{"compound": "trigonal GeBi2Sb2Te7", "space_group": "No. 156", "method": "AM05", "remark": "doubtful: it includes the strain energy of another functional's geometry", "formation energy per atom [eV per atom]": -0.15}
{"compound": "HfTiN2", "space_group": "P4/mmm", "system": "+1% biaxial strain in the (001) plane", "method": "PET-OMAD-S (machine-learned potential)", "remark": "without LO-TO splitting", "highest optical phonon frequency at Γ [1/cm]": 584}
{"compound": "rocksalt niobium nitride", "method": "r2SCAN meta-GGA", "volume per atom [A^3/atom]": 10.7, "measured": "volume = 10.50 Å³/atom (diffraction)"}
{"compound": "tetragonal ZrHfCN", "space_group": "No. 123", "method": "GGA-PBEsol", "bulk modulus B_0 [GPa]": 264}